DFT results

Calculations on copper(I) gallium oxide in Pna21 with r2SCAN+U yield a volume per atom of 11.8 Å³ per atom. When CuGaO2 (Pna21) is measured, the volume is 11.90 Å³/atom (293 K, diffraction). With PBE0, we obtain for Br1 F5 Sr1 in P-1 a volume per atom of 18.8 Å³ per atom. With PBE0, we obtain for Ca3 O15 Si3 Ti2 Zr1 in C2/c a high-frequency relative permittivity of 3.56, a lowest zone-centre optical mode frequency of 54 1/cm and a maximum zone-center phonon frequency with LO-TO splitting of 1022 1/cm. Calculations on S2 Sn1 Ta1 in P63/mmc with DFT-PBEsol yield a ΔEf of -0.94 eV per atom. With r2SCAN+rVV10, we obtain for RbSb3Se5 in P21/c a K0 of 21 GPa. Calculations on As1 Br1 Cd1 Hg1 in Pmma with r2SCAN+rVV10 yield a volume per atom of 30.4 Å³ per atom. With DFT-PBEsol, we obtain for the (101) surface of InBi in P4/mmm an electron work function of 4.02 eV. Calculations on Al3B in R-3m with DFT-r2SCAN yield a volume per atom of 13.5 Å³ per atom. With DFT-r2SCAN, we obtain for As4 Ca4 In1 Li1 in P21 a K0 of 44 GPa. Calculations on Ga1 Ge1 in Cmcm with DFT-r2SCAN yield a current spin polarisation (positive for majority spin) of 0.00 %, a smallest principal value of the plasma frequency tensor of 6.04 eV, a largest principal value of the plasma frequency tensor of 8.43 eV, a resistivity–MFP product of 11.2 10⁻¹⁶ Ω m², a minimum ρλ over the transport axes of 9.1 10⁻¹⁶ Ω m² and a resistivity times electron mean free path along the axis where the product is largest of 14.2 10⁻¹⁶ Ω m². Calculations on Tm6BiO12 in R-3 with DFT-r2SCAN yield a ρ of 9.33 g/cc, a formation energy ΔEcp relative to the most competing phases of 15 meV atom⁻¹ and a density of states at the Fermi energy of 0.42 per eV per atom. Calculations on Y5NbMo2O16 in P2/c with DFT-r2SCAN yield a ΔEf of -3.24 eV per atom.